Rb2CuVCl6 [P-3m1] was studied in PBEsol, where its net magnetization equals 0.2 μB/atom.
Mn2Mo [C2/m] was studied in r2SCAN (remark: doubtful), where its net magnetization equals 1.7 μB/atom.
Within PBEsol, Mn2PtIn [F-43m] (on the lattice of Mn2CoIn) is found to have a net magnetization of 0.2 μB/atom. Experimentally, unstrained Mn2PtIn (inverse tetragonal Heusler, I-4m2) has a saturation moment per atom of 0.4 μB (1.8 K, magnetometry).
Mo2IrO6 [P-3m1] (at 7.5 GPa) was studied in PBEsol (remark: not the ground state), where its net magnetization equals 0.4 μB/atom.
CoNi3Se4 [P-43m] ((110) plane strained biaxially by -1.5%, remaining dimensions unchanged) was studied in mBEEF, where its net magnetization equals 0.1 μB/atom.
rutile vanadium(IV) oxide was studied in LDA+U, where its net magnetization equals 0.3 μB/atom.
Within PBEsol, Co7Sn [Fm-3m] (fixed Pd7Sn cell) is found to have a net magnetization of 1.5 μB/atom.
MoCo7 [P-6m2] was studied in HSE06 (remark: doubtful: the run may have ended in a false, metastable or unconverged electronic or spin state), where its net magnetization equals 1.7 μB/atom.
Ba2UMnS6 [Fm-3m] was studied in r2SCAN+SOC, where its net magnetization equals 0.5 μB/atom.
MnFe2CoNi2 [Pmmm] (fixed MnFe2PtNi2 cell) was studied in PBEsol, where its net magnetization equals 1.9 μB/atom.
CrHgO2 [R-3m] (spins 90° spiral) was studied in PBEsol, where its net magnetization equals 0.0 μB/atom.
Within r2SCAN, EuCuSF [P4/nmm] is found to have a net magnetization of 1.8 μB/atom.
CoCu3 [Pmmn] was studied in PBEsol (remark: not the ground state), where its net magnetization equals 0.4 μB/atom.
VPb2 [P6_222] was studied in r2SCAN (remark: not the ground state), where its net magnetization equals 1.1 μB/atom.
Ru2Ir3Co [Amm2] (+2% strain applied along the [100] axis) was studied in LDA, where its net magnetization equals 0.1 μB/atom.
Within PBEsol, TaCo2 [Fd-3m] (-4.5% strain applied along the [111] axis) is found to have a net magnetization of 0.2 μB/atom.
Fe2PtPd [Pmmm] was studied in LDA, where its net magnetization equals 1.6 μB/atom.
Within PBEsol, CrFePt6 [P4/mmm] is found to have a net magnetization of 0.9 μB/atom.
Within HSE06, Au2Co2TeO6 [C2/m] (fixed Ag2Co2TeO6 cell) is found to have a net magnetization of 0.5 μB/atom.
Mn2Pd4InP [R-3m] was studied in HSE06, where its net magnetization equals 1.2 μB/atom.
UPTe [P4/nmm] was studied in N12, where its net magnetization equals 0.5 μB/atom. As measured, UPTe (I4/mmm) has a saturation moment per atom of 0.4567 μB (5 K, spontaneous moment from easy-axis magnetisation).
Within PBEsol, CrFe2ZnN [P4/mmm] is found to have a net magnetization of 0.6 μB/atom.
Within PBEsol+SOC, NdPd2Sn2 [I4/mmm] is found to have a net magnetization of 0.7 μB/atom.
Within PBEsol, Ca4FeNi2C5 [C2/m] (remark: not the ground state) is found to have a net magnetization of 0.1 μB/atom.
Yb2Eu2Bi2O [I4/mmm] ((001) plane strained biaxially by +4.5%) was studied in PBEsol (remark: 4f moments left out), where its net magnetization equals 2.0 μB/atom.
Ru3Co2Rh3 [Pmm2] (pressure: 5 GPa) was studied in PBEsol, where its net magnetization equals 0.2 μB/atom.
Within r2SCAN, CoPt4Ge3 [I4/mmm] is found to have a net magnetization of 0.0 μB/atom.
Within PBEsol, CdCoF5 [Immm] (↑↓↑↓ spin stacking of (110) planes) is found to have a net magnetization of 0.0 μB/atom.
Within HSE06, Ag2Li2RhO4 [C2/m] is found to have a net magnetization of 0.1 μB/atom.
Within r2SCAN, GdPt3Ge [P4mm] is found to have a net magnetization of 1.4 μB/atom.
Fe5CoRh2 [P4/mmm] was studied in HSE06, where its net magnetization equals 2.4 μB/atom.
Within LDA, FeCu2Ga [P4/mmm] (fixed FeNi2Ga cell) is found to have a net magnetization of 0.4 μB/atom.